{"formula": "TaNb₂N₃", "sg": "Cm, No. 8", "xc": "r²SCAN", "average volume per atom [Å^3/atom]": 10.8}
{"formula": "austenite (elemental iron)", "experiment": "ordered moment = 0.7 μB (γ, for Fe, neutron diffraction)", "xc": "PBE", "remark": "not the ground state", "DOS within ~0.2 eV of EF [states/eV per atom]": 1.484, "⟨vF⟩ [10⁵ m/s]": 3.761, "spin polarization ratio near the Fermi energy [%]": 12.25, "largest single-site spin moment (m_max) [μ_B]": 1.000}
{"formula": "CoSbH3", "sg": "Cmcm", "xc": "rev-vdW-DF2", "formation energy per atom [eV atom⁻¹]": 0.19}
{"formula": "B1 lanthanum monoarsenide", "case": "+4.5% (001) biaxial strain", "xc": "PBE", "calculated band-gap energy [eV]": 0.00}
{"formula": "V₂BiO₆", "sg": "P4₂/mnm, No. 136", "xc": "r²SCAN", "total magnetic moment per atom [μB per atom]": 0.11}
{"formula": "GaAl2BN4", "sg": "Pmm2", "xc": "PBEsol", "lattice constant a [Å]": 2.952, "lattice parameter b [Å]": 2.958, "cell length c [Å]": 8.635, "density [g/cm³]": 4.196, "average nearest-neighbor distance [Å]": 1.804}
{"formula": "stannic sulfide (SnS₂)", "sg": "Fd3̄m, No. 227", "xc": "PBEsol", "average volume per atom [Å^3/atom]": 23.2}
{"formula": "hexagonal close-packed aluminium", "experiment": "Al (Fm-3m): volume = 16.41 Å³/atom (diffraction)", "xc": "SevenNet-0 (machine-learned potential)", "average volume per atom [Å^3/atom]": 16.5}
{"formula": "Al₃As₂Sb", "sg": "I4̄m2, No. 119", "xc": "PBE", "calculated lowest direct band-gap energy E_dir [eV]": 1.087}
{"formula": "HfNbO₄", "sg": "P2₁, No. 4", "xc": "MACE-MPA-0 (machine-learned potential)", "GH [GPa]": 89.07, "isotropic Young's modulus in the Voigt–Reuss–Hill (VRH) scheme [GPa]": 234.9, "Poisson's ratio (Voigt–Reuss–Hill average)": 0.319, "longitudinal wave speed cL in a polycrystal [km s⁻¹]": 6.310, "transverse elastic wave velocity in the polycrystal [km s⁻¹]": 3.256, "Debye characteristic temperature from elastic data [K]": 487.3}
{"formula": "tungsten(VI) sulfide (WS₃)", "sg": "P4̄2₁m, No. 113", "xc": "LDA", "formation energy per atom [eV atom⁻¹]": -0.30}
{"formula": "HgZnSeTe", "sg": "R3m", "case": "+2.4% biaxial strain in the (0001) plane", "xc": "PBEsol+D3(BJ)", "E_strain [meV atom⁻¹]": 9.066, "average of the two in-plane principal stresses (tension taken as positive) [GPa]": 2.197}
{"formula": "ordered AlP₀.₇₅As₀.₂₅", "sg": "Amm2, No. 38", "case": "uniaxially strained by -1.2% along [010]", "xc": "r²SCAN", "lattice constant a [Å]": 3.911, "lattice parameter b [Å]": 7.724, "cell length c [Å]": 11.11, "density [g/cm³]": 2.728, "average nearest-neighbor distance [Å]": 2.374, "min. P–1NN distance [Å]": 2.360}
{"formula": "ordered WS₁.₅Se₀.₅", "sg": "P3m1, No. 156", "xc": "PBE+D3(BJ)", "density [g/cm³]": 8.353, "average nearest-neighbor distance [Å]": 2.430, "lattice constant a [Å]": 3.184, "cell length c [Å]": 12.29, "avg. NN distance at the W site (6 neighbors) [Å]": 2.440}
{"formula": "LaSc3O6", "sg": "P3m1", "case": "on the lattice of LaY3O6", "xc": "HSE06", "calculated band-gap energy [eV]": 4.47}
{"formula": "SnZnS₂", "sg": "P6̄m2, No. 187", "xc": "rVV10", "average volume per atom [Å^3/atom]": 27.8}
{"formula": "LiZnF₃", "sg": "Pm3̄m, No. 221", "xc": "PET-MAD-S 1.6 (machine-learned potential)", "formation energy per atom [eV atom⁻¹]": -2.28}
{"formula": "ZrWN₂", "sg": "P3̄m1, No. 164", "xc": "PBE", "DOS within ~0.2 eV of EF [states/eV per atom]": 0.281, "⟨vF⟩ [10⁵ m/s]": 3.938}
{"formula": "TiFeH₂", "sg": "Cmmm, No. 65", "experiment": "TiFeH2 (phase not stated): density = 5.47 g/cm³", "xc": "PBEsol", "remark": "doubtful", "lattice constant a [Å]": 6.042, "lattice parameter b [Å]": 6.920, "cell length c [Å]": 2.758, "density [g/cm³]": 6.092, "average nearest-neighbor distance [Å]": 1.819}
{"formula": "NaMnBi", "sg": "P4/nmm, No. 129", "case": "under biaxial strain of +1.5% in the (110) plane, other dimensions fixed", "xc": "LDA", "calculated band-gap energy [eV]": 0.33}
{"formula": "BiPF₁₀", "sg": "P1̄, No. 2", "case": "under biaxial strain of +3% in the (010) plane, other dimensions fixed", "xc": "PBE+D3(BJ)", "effective mass of electrons [m_0]": 1.98}
{"formula": "MgZn2O3", "sg": "Imm2", "xc": "PBE", "formation energy per atom [eV atom⁻¹]": -1.84}
{"formula": "TaVO4", "sg": "P21/c", "xc": "PBEsol", "formation energy per atom [eV atom⁻¹]": -2.69}
{"formula": "cubic CsCdCl3", "sg": "Pm-3m", "xc": "PBEsol+D3", "Poisson's ratio (Voigt–Reuss–Hill average)": 0.295, "longitudinal wave speed cL in a polycrystal [km s⁻¹]": 3.934, "transverse elastic wave velocity in the polycrystal [km s⁻¹]": 2.120, "Debye characteristic temperature from elastic data [K]": 231.9}